{"formula": "Nb2MoNi", "sg": "Fm-3m", "case": "on the lattice of Nb2MoRu", "xc": "r2SCAN", "remark": "doubtful", "νH": 0.342, "isotropic aggregate VP [km s⁻¹]": 5.305, "vt (polycrystal) [km s⁻¹]": 2.599, "Debye temperature from elastic constants [K]": 343.6}
{"formula": "KBaAs", "sg": "F-43m", "case": "on the lattice of KBaSb", "xc": "CAM-B3LYP", "νH": 0.203, "isotropic aggregate VP [km s⁻¹]": 2.821, "vt (polycrystal) [km s⁻¹]": 1.723, "Debye temperature from elastic constants [K]": 156.9}
{"formula": "LiTiRhGe", "sg": "F-43m", "case": "on the lattice of LiHfRhGe", "xc": "LDA", "νH": 0.268, "isotropic aggregate VP [km s⁻¹]": 5.363, "vt (polycrystal) [km s⁻¹]": 3.021, "Debye temperature from elastic constants [K]": 412.6}
{"formula": "Cd3SbBr3", "sg": "Pm-3m, #221", "xc": "PBEsol", "νH": 0.327, "isotropic aggregate VP [km s⁻¹]": 3.450, "vt (polycrystal) [km s⁻¹]": 1.748, "Debye temperature from elastic constants [K]": 193.1}
{"formula": "ZrFe2Sn", "sg": "Fm-3m", "xc": "r2SCAN", "νH": 0.239, "isotropic aggregate VP [km s⁻¹]": 6.186, "vt (polycrystal) [km s⁻¹]": 3.622, "Debye temperature from elastic constants [K]": 486.0}
{"formula": "Si3Sb4", "sg": "P-43m", "xc": "PBEsol", "νH": 0.290, "isotropic aggregate VP [km s⁻¹]": 4.025, "vt (polycrystal) [km s⁻¹]": 2.188, "Debye temperature from elastic constants [K]": 241.3}
{"formula": "Cs2TlAlCl6", "sg": "Fm-3m", "case": "on the lattice of Cs2TlRhCl6", "xc": "HSE06", "νH": 0.331, "isotropic aggregate VP [km s⁻¹]": 3.004, "vt (polycrystal) [km s⁻¹]": 1.509, "Debye temperature from elastic constants [K]": 160.1}
{"formula": "Cr3Au", "sg": "Pm-3n, #223", "xc": "WC", "νH": 0.483, "isotropic aggregate VP [km s⁻¹]": 4.910, "vt (polycrystal) [km s⁻¹]": 0.897, "Debye temperature from elastic constants [K]": 130.6}
{"formula": "Sc4SiTe3", "sg": "Pm-3m", "xc": "PBEsol", "νH": 0.272, "isotropic aggregate VP [km s⁻¹]": 4.963, "vt (polycrystal) [km s⁻¹]": 2.776, "Debye temperature from elastic constants [K]": 322.2}
{"formula": "W2CoPt", "sg": "Pmmm, #47", "xc": "r2SCAN", "νH": 0.311, "isotropic aggregate VP [km s⁻¹]": 4.928, "vt (polycrystal) [km s⁻¹]": 2.582, "Debye temperature from elastic constants [K]": 353.6}
{"formula": "Cs2LiBiCl6", "sg": "Fm-3m", "case": "on the lattice of Cs2LiInCl6", "xc": "r2SCAN", "νH": 0.290, "isotropic aggregate VP [km s⁻¹]": 3.732, "vt (polycrystal) [km s⁻¹]": 2.030, "Debye temperature from elastic constants [K]": 223.2}
{"formula": "Ca2CrO3Cl", "sg": "P4/nmm, #129", "xc": "rVV10", "νH": 0.250}
{"formula": "YAgCuSn", "sg": "F-43m, #216", "xc": "PBEsol", "νH": 0.374, "isotropic aggregate VP [km s⁻¹]": 3.922, "vt (polycrystal) [km s⁻¹]": 1.762, "Debye temperature from elastic constants [K]": 221.3}
{"formula": "LuCu6O8", "sg": "Fm-3m, #225", "xc": "r2SCAN", "νH": 0.367, "isotropic aggregate VP [km s⁻¹]": 5.920, "vt (polycrystal) [km s⁻¹]": 2.715, "Debye temperature from elastic constants [K]": 388.7}
{"formula": "Ir7Sb", "sg": "Fm-3m, #225", "xc": "PBEsol", "νH": 0.281, "isotropic aggregate VP [km s⁻¹]": 5.232, "vt (polycrystal) [km s⁻¹]": 2.888, "Debye temperature from elastic constants [K]": 391.1}
{"formula": "LuNi2 Laves phase", "sg": "Fd-3m", "xc": "HSE06", "νH": 0.345, "isotropic aggregate VP [km s⁻¹]": 4.168, "vt (polycrystal) [km s⁻¹]": 2.025, "Debye temperature from elastic constants [K]": 277.4, "measured": "LuNi2 (F-43m): Debye temperature = 278 K (polycrystal, calorimetric, Cp/T against T² below 4 K)"}